Computed values

Formula & Space group & System & Theory & Result & experiment \\
\hline
CuBSSe & Cc & +1.6% biaxial strain in the (100) plane & HSE & calculated band gap 2.39 eV & - \\
Hg$_2$MgTe$_3$ & Cc & - & TM & energy of formation -0.31 eV per atom & - \\
Mg2La3Sn & Cmmm & +1.2% uniaxial strain along [010] & r²SCAN & volume 31.3 Å³ per atom & - \\
Ta4Nb5 & P-3m1 & - & SevenNet-0 (machine-learned potential) & lowest optical phonon at the zone centre (negative if imaginary) 52.59 cm⁻¹ & - \\
Co$_9$FeCr$_2$N$_3$ & P$\bar{3}$m1 & - & GGA-PBEsol & density of states within about 0.4 eV of the Fermi level 1.004 states/eV per atom; spin polarisation near the Fermi level 13.51 %; largest spin moment on one atom 3.080 μB & - \\
Sn$_3$Np & P4/mmm & +1.5% (100) biaxial strain, out-of-plane dimension fixed & GGA-PBEsol & density of states within about 0.4 eV of the Fermi level 1.816 states/eV per atom; largest spin moment on one atom 3.720 μB; energy relative to the unstrained cell 5.427 meV/atom; mean in-plane stress, positive in tension 2.323 GPa & unstrained Sn3Np (Pm-3m): ordered moment = 0.28 μB (for Np) \\
LaYRe2CSi2 & Cm & - & r²SCAN & energy of formation -0.66 eV per atom & - \\
InSiTe$_3$ & - & isolated sheet, biaxial strain ε$_∥$ = -3% & HSEsol & mean electron mass 0.34 electron masses & - \\
PtNiAl2 & Fm-3m & - & r²SCAN & bulk modulus 194 GPa & - \\
cubic potassium metatantalate & - & under biaxial strain of -2% in the (110) plane & LDA & calculated smallest direct gap 2.549 eV & unstrained KTaO3 (Pm-3m): smallest direct gap = 4.35 eV (single crystal, spectroscopic ellipsometry) \\
MnPdLaGe$_2$ & I$\bar{4}$m2 & FM configuration & AM05 & net moment 0.73 μB per atom & - \\
AlCo$_4$Hf$_3$ & R$\bar{3}$m & - & r²SCAN & volume 14.8 Å³ per atom & - \\